Simulation summary

Within MACE-MPA-0 (machine-learned potential), cubic SnAgNi₂ [Fm-3m] is found to have a heat of formation of -0.04 eV per atom.
trigonal PbSi₄C₅ [P3m1] was studied in PET-OMat-S (machine-learned potential), where its heat of formation equals 0.26 eV per atom.
monoclinic HfZrSi₄ [C2/m] was studied in r2SCAN, where its avg. NN distance at the Hf site (10 neighbors) equals 2.793 angstrom.
Within MACE-MPA-0 (machine-learned potential), rhombohedral Ni₃Co₂Si₁₀ [R-3m] (under biaxial strain of -0.8% in the (0001) plane) is found to have a cell volume per atom of 13.1 Å³/atom.
Within HSE06, trigonal Ba₂OSe [P3m1] (in the Ba₂OTe lattice) is found to have a calculated min. direct gap of 2.655 eV.
monoclinic MnCdSe₂ [Pm] (under biaxial strain of +3% in the (100) plane) was studied in PBEsol, where its cell volume per atom equals 26.5 Å³/atom.
A sheet of GeBi2Se2Te2 was studied in r2SCAN (remark: doubtful: it includes the strain energy of another functional's geometry), where its heat of formation equals -0.24 eV per atom.
Within PBE, cubic TiHfLaKO₆ [F-43m] is found to have a calculated E_gap of 2.40 eV.
monoclinic SnAg₂Au₃ [C2/m] (under biaxial strain of +1.2% in the (001) plane) was studied in MACE-MPA-0 (machine-learned potential), where its cell volume per atom equals 19.4 Å³/atom.
Within PBEsol, rhombohedral CoRuSi₄ [R-3m] (under 2 GPa pressure) is found to have a volumetric strain of -1.037 %.
Within PBE, orthorhombic HfGeO₄ [Pnc2] is found to have a min. optical phonon freq. at Γ (imag. as negative) of 94.13 cm-1, a ⟨ε∞⟩ of 4.773 and a static refractive index n(0) averaged over directions of 2.185.
Within HSE06, Sr3MgNb2O9 [P-3m1] (+1% uniaxial strain along [11-20]) (remark: doubtful: it includes the strain energy of another functional's geometry) is found to have an elastic strain energy of 2.507 meV atom⁻¹.
Ti2TaVS8 [Cmm2] was studied in PBEsol, where its magnetization M equals 0.09 Bohr magnetons per atom.
PdCoSi2 [Pmn21] was studied in MACE-MPA-0 (machine-learned potential), where its min. optical phonon freq. at Γ (imag. as negative) equals 99.94 cm-1.
Within PBEsol, cubic AlAuCaLi [F-43m] is found to have a cell volume per atom of 18.1 Å³/atom.
trigonal ZrHfBa₂S₆ [P-3m1] was studied in PBEsol, where its cell volume per atom equals 24.4 Å³/atom.
Within MACE-MPA-0 (machine-learned potential), CdGeO3 ilmenite [R-3] is found to have a cell volume per atom of 11.8 Å³/atom. In the lab, CdGeO3 (C2/c) shows a volume of 13.41 Å³/atom (diffraction).
orthorhombic Mo₂WNbS₈ [Pmm2] (ε = -3% along [100], all other strain components zero) was studied in PBE (remark: doubtful), where its electronic density of states near the Fermi level (within about 0.4 eV) equals 0.234 states/eV per atom.
Within PET-OMAD-S (machine-learned potential), monoclinic VHf₂C₃ [C2/m] (uniaxially strained by -2% along [010]) is found to have an elastic strain energy of 5.999 meV atom⁻¹ and a σ (uniaxial, tension positive) of -8.777 GPa.
Within SevenNet-0 (machine-learned potential), tetragonal Zr₃HfSe₈ [I-42m] is found to have a heat of formation of -1.18 eV per atom.
GaInSb2 [C2/m] was studied in PBE, where its bulk modulus K equals 49 GPa.
Na3Li2F5 [R-3m] (+3% uniaxial strain along [0001]) was studied in PBE (remark: doubtful), where its hole effective mass (harmonic mean over directions) equals 2.748 m₀.
tetragonal ZrO₂ (under biaxial strain of +3% in the (001) plane) was studied in GW (G0W0 from PBEsol), where its calculated E_gap equals 4.94 eV. Experimentally, unstrained ZrO2 (tetragonal, P42/nmc) has a band gap of 5.78 eV (direct).
NaLiCr2F8 [Immm] (+1.6% biaxial strain in the (100) plane) was studied in PBEsol, where its max. atomic spin moment ms equals 2.324 μ_B, its elastic strain energy equals 1.762 meV atom⁻¹ and its ⟨σ∥⟩ (tension positive) equals 1.436 GPa.